Hf$_{2}$AuC (#160) by PBEsol -> mean atomic volume 16.0 A^3/atom
SrCuGe$_{3}$ (#107) by MACE-MPA-0 (machine-learned potential) -> lowest zone-center optical phonon frequency (negative if imaginary) 73.35 cm⁻¹
La2Lu2S4TeSe (C2) by HSE06 (remark: doubtful: the cell and its end members may not have kept one structure) -> enthalpy of mixing ΔH$_{mix}$ from the C2/m end members Lu$_{4}$S$_{4}$TeSe and La$_{4}$S$_{4}$TeSe 26.51 meV atom⁻¹
Y$_{3}$Ru$_{2}$Au (#123) by HSE06 -> formation energy -0.64 eV per atom
Cs$_{2}$AgBiCl$_{6}$ double perovskite (#225) by r2SCAN -> theoretical minimum direct band gap 3.195 eV
NaBHfO$_{4}$ (#82) by HSE06 -> mean atomic volume 13.8 A^3/atom
In$_{5}$GaN$_{6}$ (#156) by r2SCAN -> mean atomic volume 14.9 A^3/atom
GaAl$_{3}$N$_{4}$ (#38), under biaxial strain of -1.5% in the (001) plane by PBEsol -> theoretical minimum direct band gap 3.231 eV; vs lab value: Al0.75Ga0.25N (alloy, wurtzite, P63mc): band gap = 5.25 eV (film, 300 K, deep-UV photoluminescence)
Ag$_{4}$CuAu$_{3}$Sb$_{4}$ (#121) by PBEsol -> incompressibility 94 GPa
SrTi$_{2}$Ir$_{3}$ (#123), fixed LaTi$_{2}$Ir$_{3}$ cell by LAK -> near-Fermi-level density of states (DOS, window half-width ≈ 0.2 eV) 0.550 states/eV per atom
Au$_{4}$Al$_{3}$ (#139) by PBEsol -> lowest zone-center optical phonon frequency (negative if imaginary) 40.67 cm⁻¹
Co$_{2}$FePb (#225) by AM05 (remark: without LO-TO splitting) -> ω$_{max}$(Γ) 204 cm⁻¹